Computed values

- orthorhombic GeS (Pnma): r2SCAN r2SCAN high-frequency relative permittivity 10.31; vs measured: electronic permittivity = 14.8 (along c)
- Ga₂TeS₂ (I4₁md, #109): r2SCAN r2SCAN high-frequency relative permittivity 5.84